DFT results

When S substituting for Te in HfPtSe2Te2 (P-3m1) (1 in 8) is calculated with vdW-DF2, the DOS near EF (about ±0.4 eV) is 0.190 states/eV per atom.
Experiment gives Fe3Ge (Pm-3m) an ordered moment of 2.2 μB (for Fe, magnetization and Mossbauer spectroscopy). We ran HSE12s on L12 Fe₃Ge and found that its DOS near EF (about ±0.4 eV) is 0.353 states/eV per atom, its electron spin polarization in an energy window around EF is -50.68 % and its maximum local spin moment is 3.055 μ_B.
When a neutral Ru-on-Co antisite (RuCo) (next to 7 Si) in Ru₃Co₅Si₈ (R3) (32-atom cell) is calculated with DFT (PBEsol), the DOS near EF (about ±0.4 eV) is 0.588 states/eV per atom, the electron spin polarization in an energy window around EF is -6.02 %, the total spin magnetic moment of the cell is 1.854 μ_B and the maximum local spin moment is 0.397 μ_B.
When a Nb atom occupying a Ti lattice site (Nb_Ti) in TiVRu (I4mm) (1 in 9) is calculated with HSE06 hybrid DFT, the DOS near EF (about ±0.4 eV) is 0.334 states/eV per atom.
When a neutral As-on-Sn antisite in SnAs (I4mm) (32-atom cell) is calculated with WC, the DOS near EF (about ±0.4 eV) is 0.306 states/eV per atom.
We ran r2SCAN meta-GGA on Ga₂B₃N₃As₂ (Cm) and found that its DOS near EF (about ±0.4 eV) is 0.143 states/eV per atom.
When a neutral vanadium-site vacancy (v_V) (next to 4 Mo, 4 Rh and 6 V) in V₃Mo₂Rh (P4/mmm) (24-atom cell) is calculated with r2SCAN meta-GGA, the DOS near EF (about ±0.4 eV) is 0.813 states/eV per atom.
We ran HSE06 hybrid DFT on Pt substituting for Ru (site 1 of 3) in Ru7B3 (P63mc) (1 in 28) and found that its DOS near EF (about ±0.4 eV) is 0.577 states/eV per atom.
We ran r2SCAN-L on Ta₂WMo₅N₈ (P3m1) and found that its DOS near EF (about ±0.4 eV) is 0.367 states/eV per atom.
We ran HSE06 hybrid DFT on AlB₂ (P6/mmm) and found that its DOS near EF (about ±0.4 eV) is 0.096 states/eV per atom.
We ran HSE06 hybrid DFT on a neutral Al-on-Mg antisite (AlMg) (next to 11 Al and 1 Mg) in Mg₃Al₁₃ (Amm2) (32-atom cell) (remark: doubtful: the k-mesh, or the interpolation on it, may be too coarse) and found that its DOS near EF (about ±0.4 eV) is 0.300 states/eV per atom.
We ran HISS on a Pb atom occupying a Zr lattice site (PbZr) (site 2 of 2) in Zr₃SiO (Cmcm) (8.33% Pb) and found that its DOS near EF (about ±0.4 eV) is 0.363 states/eV per atom.
When a neutral Po interstitial (Poᵢ) in NiAs-type NiPo (32-atom cell) is calculated with AM05, the DOS near EF (about ±0.4 eV) is 0.676 states/eV per atom.
When a neutral Ir interstitial in La2Ir4Sn3Ge (P-4m2) (30-atom cell) is calculated with r2SCAN meta-GGA, the DOS near EF (about ±0.4 eV) is 0.472 states/eV per atom.
When a neutral N interstitial (Nᵢ) in TiPdIn (P6₃/mmc) (36-atom cell) is calculated with BEEF-vdW, the DOS near EF (about ±0.4 eV) is 0.721 states/eV per atom.
When a Zn atom occupying an Ag lattice site (ZnAg) in Ag₂Cu₃Al₈ (Cmmm) (1 in 4) is calculated with SCAN+rVV10, the DOS near EF (about ±0.4 eV) is 0.262 states/eV per atom.
When Pu₂Pt (Pnma) is calculated with DFT (PBEsol), the DOS near EF (about ±0.4 eV) is 3.396 states/eV per atom, the electron spin polarization in an energy window around EF is 81.03 %, the Hill-averaged shear modulus GH is 12.65 GPa, the Young's modulus (Voigt–Reuss–Hill average) is 36.04 GPa, the maximum local spin moment is 5.037 μ_B and the Poisson's ratio (Hill) is 0.425.
We ran r2SCAN meta-GGA on a neutral Pd-on-Ga antisite (PdGa) in ScPd₂AgGa₂ (P3̄m1) (36-atom cell) and found that its DOS near EF (about ±0.4 eV) is 0.411 states/eV per atom.
When Bi substituting for Sb in Y2SbTe (P4/mmm) (1 in 8) is calculated with r2SCAN meta-GGA (remark: doubtful), the DOS near EF (about ±0.4 eV) is 0.360 states/eV per atom.
We ran OFR2 on a Si atom occupying a W lattice site (SiW) in WAl₅ (P6₃22) (1 in 8) and found that its DOS near EF (about ±0.4 eV) is 0.306 states/eV per atom.
When Sc₅BiSe₄ (Immm) is calculated with DFT-LDA, the DOS near EF (about ±0.4 eV) is 0.604 states/eV per atom.
When HfPdBi (P-62m) is calculated with DFT (PBEsol), the DOS near EF (about ±0.4 eV) is 0.621 states/eV per atom.
When TiAlTa₂C₄ (P2/m) is calculated with DFT-LDA, the DOS near EF (about ±0.4 eV) is 0.237 states/eV per atom.
We ran r2SCAN+SOC on a N atom occupying a S lattice site (NS) in famatinite (Cu₃SbS₄) (6.25% N) and found that its DOS near EF (about ±0.4 eV) is 0.321 states/eV per atom.
When Zr₂VFe₃ (R3̄m) is calculated with r2SCAN+rVV10 (remark: doubtful), the DOS near EF (about ±0.4 eV) is 0.776 states/eV per atom, the electron spin polarization in an energy window around EF is 19.83 % and the maximum local spin moment is 2.447 μ_B.
We ran r2SCAN+SOC on a neutral Zn-site vacancy (VZn) (site 2 of 2) in Pt₁₂AgZn₃ (P4/mmm) (32-atom cell) and found that its DOS near EF (about ±0.4 eV) is 0.765 states/eV per atom.
We ran DFT (PBEsol) on a neutral Hf vacancy in Hf2PdAl3 (P63/mmc) (36-atom cell) and found that its DOS near EF (about ±0.4 eV) is 0.737 states/eV per atom.
We ran r2SCAN meta-GGA on Ca₂MgPt₇P₃ (I4̄m2) and found that its DOS near EF (about ±0.4 eV) is 0.309 states/eV per atom.
We ran OFR2 on Y₂GaSi₂ (P4/mbm) and found that its DOS near EF (about ±0.4 eV) is 0.365 states/eV per atom.
We ran HSE06 hybrid DFT on a neutral Ag-site vacancy (VAg) (next to 3 Ag, 3 Ir and 8 Sc) in Sc₄IrAg₃ (R3̄m) (32-atom cell) and found that its DOS near EF (about ±0.4 eV) is 0.529 states/eV per atom.
When ZrTaIr₆ (P4/mmm) is calculated with MS0, the DOS near EF (about ±0.4 eV) is 0.534 states/eV per atom.
We ran r2SCAN+SOC on Ti₂WIn (P4/mmm) and found that its DOS near EF (about ±0.4 eV) is 0.606 states/eV per atom.